Calculated properties

According to HSE06, beta-AgI has an isotropic shear modulus of 5.69 GPa, an isotropic Young's modulus of 15.9 GPa, an isotropic Poisson's ratio of 0.396, an elastic constant C11 of 33.3 GPa, an elastic constant C12 of 22.6 GPa and an elastic constant C13 of 20.1 GPa. In the lab, AgI (P63mc) shows a shear modulus of 4.4 GPa (β), a Young's modulus of 12 GPa (β), a Poisson's ratio of 0.4 (β), a C11 of 29.3 GPa (β, single crystal, 298 K, constant electric field), a C12 of 21.3 GPa (β, single crystal, 298 K, constant electric field) and a C13 of 19.6 GPa (β, single crystal, 298 K, constant electric field).
At the r2SCAN+D4 level, β-Mo2Bi2O9 shows a calculated least direct gap of 3.04 eV. Measurements on Mo2Bi2O9 (P21/c) find an optical gap of 2.7 eV (direct transition assumed, diffuse reflectance Tauc plot).
According to PBE+D3, green phase CuHo2BaO5 has an electronic permittivity of 6.52.
At the r2SCAN+D3 level, green phase CuDy2BaO5 shows a lattice constant a of 12.108 Å, a lattice constant b of 5.637 Å and a lattice constant c of 7.102 Å. Measurements on it find a = 12.248, b = 5.66, c = 7.173 Å (diffraction, on the paper's own axes).